Simulation summary

Q: What does DFT-PBE give for Mo₂NiO₇ (P2₁)?
A: The ΔEf is -1.70 eV atom⁻¹.

Task: estimate the r²SCAN+U result for Ba2BiMnO6 (Fm-3m).
Answer: atomic volume 14.0 Å³ per atom

Task: estimate the DFT (r2SCAN) result for AlAg₂Sc (Fm3̄m).
Answer: atomic volume 17.6 Å³ per atom
In the lab, it shows a volume of 17.68 Å³/atom (diffraction).

Q: What does DFT (r2SCAN) give for W₂Ta₂HfC₅ (P3m1)?
A: The atomic volume is 11.0 Å³ per atom.

Q: What does DFT (r2SCAN) give for PaTiAs (P4/nmm)?
A: The atomic volume is 20.3 Å³ per atom.

Task: estimate the r²SCAN+rVV10 result for Ac₂Pm₃As₂S₂ (P3̄m1).
Answer: ΔEf -1.84 eV atom⁻¹

Task: estimate the DFT (r2SCAN) result for AcBC₂N₂ (P1̄).
Answer: calculated minimum direct band gap 2.71 eV

Task: estimate the hybrid DFT (HSE06) result for α-W₂PrLiO₈.
Answer: atomic volume 13.2 Å³ per atom
Experimentally, W2PrLiO8 (P-1) has a volume of 12.93 Å³/atom (diffraction).

Task: estimate the hybrid DFT (HSE06) result for CsCl (P-6m2).
Answer: calculated minimum direct band gap 6.22 eV
In the lab, CsCl (Pm-3m) shows a band gap of 8.3 eV.

Task: estimate the DFT (r2SCAN) result for K3Ca2Cm3S8 (R-3m).
Answer: crystal density 4.78 g/cc, energy relative to competing phases 31 meV per atom and crystal binding energy relative to isolated atoms 4.75 eV atom⁻¹

Q: What does r²SCAN+U+rVV10 give for VO₃H₂ (Imm2)?
A: The crystal density is 3.36 g/cc and the energy relative to competing phases is -6 meV per atom.
When VO3H2 (duttonite, C2/c) is measured, the density is 3.24 g/cm³ (calculated from X-ray cell).

Task: estimate the r²SCAN+U result for Mn2VMoO6 (P1).
Answer: magnetization M 0.70 Bohr magnetons per atom